Computed values

GGA-PBEsol predicts that Pt3CdO6 [Cmmm] has a calculated smallest direct gap of 0.313 eV.
GGA-PBEsol gives In4GaAlP2As4 [P1] an energy of formation of -0.2 eV per atom.
r²SCAN gives Ga₂In₂N₃Sb [No. 160] (pressure: 8 GPa) (remark: without LO-TO splitting) a top optical phonon of 684 cm⁻¹.
TM predicts that zinc-blende AlAs [F-43m] (-0.75% biaxial strain in the (110) plane) has a volume of 22 Å³ per atom. Experiment gives unstrained AlAs (F-43m) a volume of 22.67 Å³/atom (diffraction).
HSE gives Ga₂SeTe₂ [No. 44] (+1% (001) biaxial strain) a calculated band gap of 1.9 eV. Experiment gives unstrained Ga2SeTe2 (defect zincblende, vacancies without long-range order, F-43m) a band gap of 1.27 eV (optical transmission and reflectance).
GGA-PBEsol gives Au₃AgSr₄P₂Sb₂ [No. 44] a longitudinal speed of sound in a polycrystal of 3.719 km/s, a transverse speed of sound in a polycrystal of 2.093 km/s and an elastic Debye temperature of 237.1 K.
HSE gives NiPt₃Mn₄ [No. 123] a calculated band gap of 0.0 eV.
GGA-PBEsol gives IrV [No. 141] (constrained to the TaIr lattice) a density of states within about 0.2 eV of the Fermi level of 1.167 states/eV per atom, a mean Fermi velocity of 2.727 10⁵ m/s, a Drude plasma energy (mean over directions) of 4.596 eV, a Drude plasma energy (in the basal plane) of 4.619 eV, a Drude plasma energy (along c) of 4.550 eV and a resistivity times mean free path, ρλ (mean over directions) of 8.930 10⁻¹⁶ Ω m².
SCAN gives ordered PbSn₀.₅Ge₀.₅P₂ [No. 82] (constrained to the Cd₂SnGeP₄ lattice) a density of states within about 0.2 eV of the Fermi level of 0.287 states/eV per atom.
HSE gives Ba2TlTaO6 [Fm-3m] (-1.6% uniaxial strain along [001]) a calculated smallest direct gap of 4.378 eV, an energy relative to the unstrained cell of 2.126 meV/atom and a uniaxial stress, positive in tension of -2.919 GPa.
GGA-PBEsol predicts that ordered NiGa₀.₅Al₀.₅ [No. 194] has a volume of 13 Å³ per atom.
GGA-PBEsol predicts that GaCuAgIr [No. 216] has a volume of 14 Å³ per atom.
MACE-MPA-0 (machine-learned potential) predicts that nitratine (NaNO3) [R-3c] has an energy of formation of -1.1 eV per atom. In experiments on NaNO3 (R-3c), the formation enthalpy is -111.54 kcal/mol, or -0.96737 eV/atom (soda niter, 298 K).
optB86b-vdW predicts that NbV₅C₂N₄ [No. 38] (remark: doubtful: it includes the strain energy of another functional's geometry) has an energy of formation of -0.8 eV per atom.
HSE03 gives V₃NbO₁₀ [No. 1] a calculated band gap of 2.7 eV.
r2SCAN+SOC predicts that Cd5Sn3Se8 [R-3m] (+3% biaxial strain in the (0001) plane, other dimensions held) has a density of states within about 0.4 eV of the Fermi level of 0.146 states/eV per atom.
r²SCAN gives Ga₂SbS [No. 12] a volume of 21 Å³ per atom.
HISS predicts that ordered Ba₀.₅Ca₀.₅Ge₂O₅ [No. 1] (remark: doubtful: it includes the strain energy of another functional's geometry) has an energy of mixing from CaGe2O5 and BaGe2O5 in the P-1 structure of 9.773 meV/atom.
HSE06+D3(BJ) predicts that SiSSe [No. 65] has a calculated band gap of 3.0 eV.
HSE predicts that ThCdK₂Te₄ [No. 10] has a calculated band gap of 1.5 eV.
OFR2 predicts that monoclinic wolframite-type WCuO₄ (+3% (010) biaxial strain) (remark: not the ground state) has a net moment of 0.2 μB per atom.
PET-MAD-S 1.6 (machine-learned potential) gives CdZnZrY [No. 139] a bulk modulus of 74 GPa.
SevenNet-l3i5 (machine-learned potential) gives AgPt₂Pd₆ [No. 71] a bulk modulus of 174 GPa.
BEEF-vdW predicts that MgK₂GeO₄ [No. 82] has an energy of formation of -2.1 eV per atom.